Simulation summary

1. Ba$_{5}$(BO$_{3}$)$_{3}$(CN) (C222$_{1}$): r2SCAN rate of change of the band gap with pressure -19.6 meV/GPa, computed volume deformation potential of the band gap a$_{V}$ 1.29 eV, computed logarithmic volume derivative of the minimum direct bandgap 1.36 eV, bulk modulus −V(∂P/∂V) 66.0 GPa
2. MgMnTeO$_{6}$ (P312): r²SCAN+U rate of change of the band gap with pressure 9.0 meV/GPa, computed volume deformation potential of the band gap a$_{V}$ -1.13 eV, computed logarithmic volume derivative of the minimum direct bandgap -1.73 eV, relative change in magnetic moment per unit volumetric strain, (dM/M)/(dV/V) 0.26, bulk modulus −V(∂P/∂V) 126 GPa
3. PtSiSb (P2$_{1}$/c): r2SCAN rate of change of the band gap with pressure 25.5 meV/GPa, computed volume deformation potential of the band gap a$_{V}$ -3.38 eV, computed logarithmic volume derivative of the minimum direct bandgap -4.30 eV, bulk modulus −V(∂P/∂V) 133 GPa
4. calcium-ferrite-type CaGa2O4 (Pnma): r2SCAN rate of change of the band gap with pressure 48.6 meV/GPa, computed volume deformation potential of the band gap a$_{V}$ -9.21 eV, computed logarithmic volume derivative of the minimum direct bandgap -9.53 eV, bulk modulus −V(∂P/∂V) 189 GPa
5. scheelite-type YVO4 (I41/a): r2SCAN rate of change of the band gap with pressure 4.4 meV/GPa, computed volume deformation potential of the band gap a$_{V}$ -0.68 eV, computed logarithmic volume derivative of the minimum direct bandgap -0.68 eV, bulk modulus −V(∂P/∂V) 155 GPa [measured: bulk modulus 138 GPa (powder, high-pressure XRD); YVO4 (I41/amd): pressure slope of the gap 18.7 meV/GPa (by optical absorption, on a single crystal)]
6. ZnGaON (Pmc21): r2SCAN rate of change of the band gap with pressure 22.7 meV/GPa, computed volume deformation potential of the band gap a$_{V}$ -3.81 eV, computed logarithmic volume derivative of the minimum direct bandgap -3.81 eV, bulk modulus −V(∂P/∂V) 168 GPa
7. MgAl$_{2}$O$_{4}$ (P3m1): r2SCAN rate of change of the band gap with pressure 45.5 meV/GPa, computed volume deformation potential of the band gap a$_{V}$ -9.07 eV, computed logarithmic volume derivative of the minimum direct bandgap -9.03 eV, bulk modulus −V(∂P/∂V) 200 GPa [measured: MgAl2O4 (spinel, Fd-3m): bulk modulus 195 GPa (isothermal)]
8. BiInSeS$_{2}$ (P2$_{1}$/m): r²SCAN+rVV10 rate of change of the band gap with pressure -53.3 meV/GPa, computed volume deformation potential of the band gap a$_{V}$ 1.83 eV, computed logarithmic volume derivative of the minimum direct bandgap 2.25 eV, bulk modulus −V(∂P/∂V) 34.3 GPa
9. NaBaAgGeS$_{4}$ (I$\bar{4}$): r2SCAN rate of change of the band gap with pressure -45.3 meV/GPa, computed volume deformation potential of the band gap a$_{V}$ 1.90 eV, computed logarithmic volume derivative of the minimum direct bandgap 1.90 eV, bulk modulus −V(∂P/∂V) 41.8 GPa
10. Bi3AlMo2O12 (C2/c): r2SCAN rate of change of the band gap with pressure -78.2 meV/GPa, computed volume deformation potential of the band gap a$_{V}$ 6.56 eV, computed logarithmic volume derivative of the minimum direct bandgap 6.14 eV, bulk modulus −V(∂P/∂V) 83.9 GPa
11. Ba$_{5}$V$_{3}$O$_{12}$Cl apatite: r2SCAN rate of change of the band gap with pressure 6.9 meV/GPa, computed volume deformation potential of the band gap a$_{V}$ -0.42 eV, computed logarithmic volume derivative of the minimum direct bandgap -0.67 eV, bulk modulus −V(∂P/∂V) 60.3 GPa
12. K$_{2}$MgZn$_{2}$Se$_{4}$ (C2/m): r²SCAN+rVV10 rate of change of the band gap with pressure 64.2 meV/GPa, computed volume deformation potential of the band gap a$_{V}$ -2.15 eV, computed logarithmic volume derivative of the minimum direct bandgap -1.69 eV, bulk modulus −V(∂P/∂V) 33.5 GPa